Cu5In intermetallic (#12), biaxially strained by -1.5% in the (001) plane by r2SCAN+SOC => density of states within about 0.2 eV of the Fermi energy 0.296 states/eV per atom
TaNbSi3C5 (P3m1) by HISS+SOC => calculated band gap Eg 0.00 eV
lutetium zirconium titanium phosphide LuZrTi2P2 (#107), biaxially strained by -0.75% in the (001) plane by r2SCAN+D3(BJ) => density of states within about 0.2 eV of the Fermi energy 0.644 states/eV per atom, energy relative to the unstrained structure 1.828 meV per atom, average in-plane stress (σxx + σyy)/2 (tensile > 0) -2.338 GPa
lead zirconium oxide PbZrO3 (#167) by HSE06 => cell volume per atom 14.1 Å³ per atom; vs experimental value: PbZrO3 (Pbam): volume 14.25 Å³/atom (300 K, diffraction)